First-principles data

formula  space group  case  method  remark  effective mass of electrons [m_e]  experiment
Sr2IrH5  I4mm  -  r²SCAN  doubtful  0.95  -
trigonal indium gallium phosphide InGaP<sub>2</sub>  P3m1  -1.5% biaxial strain in the (0001) plane  vdW-DF-cx  -  0.09  InGaP2 (alloy, F-43m): electron mass = 0.092 m_e (film, optically detected cyclotron resonance)
Mg2SiGeP2As2  P1  P1 order with 58% unlike pairs  MS1  doubtful  0.61  -
ε-In<sub>2</sub>S<sub>3</sub>  -  -0.75% uniaxial strain along [0001]  HSE06  -  0.11  -
cubic strontium silver antimonide Sr<sub>2</sub>AgSb  Fm-3m  -  r²SCAN  doubtful: the gap is so narrow that the bands may be inverted  0.16  -
tetragonal hafnium titanium oxide HfTiO<sub>4</sub>  P-4m2  on the lattice of HfSnO4  r²SCAN  doubtful  1.24  -
baddeleyite-type TaNO  -  -  HSE06  -  0.86  -
triclinic Sn<sub>2</sub>ZnMg<sub>3</sub>Si<sub>2</sub>O<sub>12</sub>  P1  -  GGA-PBEsol  -  0.36  -